DFT results

1. ZrVF6 (Fm-3m): PET-OMat-S (machine-learned potential) volume 17.7 Å³ per atom [lab value: volume 16.74 Å³/atom (diffraction)]
2. Li2TeO4 (Cmcm): DFT (PBEsol) (remark: doubtful) orientationally averaged effective hole mass (harmonic average) 2.427 m_e
3. CdZnS2 (P3m1), +3% uniaxial strain along [11-20]: Stillinger-Weber (force field) volume 22.5 Å³ per atom
4. Al3P2As (P3m1), -2.4% biaxial strain in the (0001) plane, other dimensions held: DFT (PBEsol) average nearest-neighbor distance 2.351 Å, shortest P nearest-neighbour distance 2.343 Å, maximum first-shell bond length around phosphorus 2.348 Å